When MgZn3O4 (alloy, P63mc) is measured, the band gap is 3.83 eV (film, optical absorption). The neutral Zn(Mg) defect in MgZn3O4 (space group Pm-3m) (32-atom cell) was studied in HSE06@PBE (remark: doubtful: the step to a band edge, which was taken from another method's bands, may not hold here), where its calculated largest spacing between adjacent energy levels near the Fermi level equals 2.707 eV and its calculated HOMO-LUMO gap equals 2.707 eV.